Crystal & Space group & Case & observed & Method & Remark & Result \\
\hline
Bi$_2$OS$_2$ & P4/nmm & nanosheet, 1-layer & bulk Bi2OS2 (tetragonal layered, CeOBiS2 type, P4/nmm): band gap 0.99 eV (powder, diffuse reflectance) & r2SCAN+rVV10 & - & calculated smallest direct gap 1.143 eV \\
GaN & - & (10$\bar{1}$0) slab, d$_{slab}$ = 11.2 Å & bulk GaN (P63mc): band gap 3.39 eV (bulk) & DFT (PBE) & - & calculated smallest direct gap 1.520 eV \\
Al$_5$PAs$_2$Sb$_2$ & P1 & S$_{\mathrm{As}}$ center (site 1 of 2), on 1 of 6 sublattice sites & - & DFT (PBE) & - & substitution energy 0.32 eV \\
Al$_2$Ga$_4$N$_3$P$_3$ & P3m1 & neutral P$_{\mathrm{N}}$ center (site 1 of 3), 36-atom supercell & - & PBE+D3 & - & calculated gap between filled and empty levels 0.000 eV \\
Ni & Fm-3m & Pd substituting for Ni, 1 in 27 & - & DFT (PBE) & - & lattice constant a 3.539 Å; mean distance from the doped site to its 12 nearest neighbours 2.541 Å; change in volume per atom 1.895 % \\
TiSiC2 & Cm & As substituting for C (site 8 of 8), 1 in 24 & - & DFT (PBE) & - & net spin moment of the cell 1 μB; largest spin moment on one atom 0.093 μB \\
SnCdPbTe$_3$ & P3m1 & (11$\bar{2}$0) slab, d$_{slab}$ = 8.8 Å & - & AM05 & doubtful: it includes the strain energy of another functional's geometry & surface energy 0.24 J/m2 \\
MgO & - & (1 1 0) slab, d$_{slab}$ = 18.0 Å & MgO (Fm-3m): electron affinity 0.85 eV & DFT-LDA & - & electron affinity 2.36 eV \\
Si$_5$Ge$_3$ & P$\bar{4}$3m & - & - & GFN1-xTB (tight binding) & - & transverse speed of sound in a polycrystal 3.549 km/s; elastic Debye temperature 414.9 K \\
Co$_2$WHfSi$_2$ & Pmc2$_1$ & (0 1 0) slab, d$_{slab}$ = 7.1 Å & - & DFT (PBE) & - & surface energy 2.70 J/m2 \\
Au & Im-3m & neutral Au vacancy, 32-atom cell & - & DFT (PBE) & - & mean outward shift of the defect site's first shell of neighbours -0.099 Å; largest shift of a host atom 0.099 Å \\
BN & F$\bar{4}$3m & (1 1 0) slab, d$_{slab}$ = 11.5 Å & - & PET-MAD-S 1.6 (machine-learned potential) & - & surface energy 2.89 J/m2 \\
t-ZrO$_2$ & - & neutral v$_{\mathrm{Zr}}$ center, 24-atom supercell & - & PBE0 & - & calculated gap between filled and empty levels 2.868 eV; net spin moment of the cell 4 μB; largest spin moment on one atom 0.692 μB \\
In$_4$P$_2$AsSb & Pmm2 & neutral As$_{\mathrm{P}}$ center, 32-atom supercell & - & DFT (PBEsol) & - & mean outward shift of the defect site's first shell of neighbours 0.067 Å; largest shift of a host atom 0.072 Å \\
NbTaP$_2$ & Imm2 & - & - & DFT (PBE) & - & lattice constant a 3.340 Å; lattice constant b 3.344 Å; lattice constant c 34.28 Å \\
MoNaO$_2$ & R$\bar{3}$m & (11$\bar{2}$0) slab, d$_{slab}$ = 7.1 Å & - & r2SCAN meta-GGA & - & density of states within about 0.2 eV of the Fermi level 0.186 states/eV per atom \\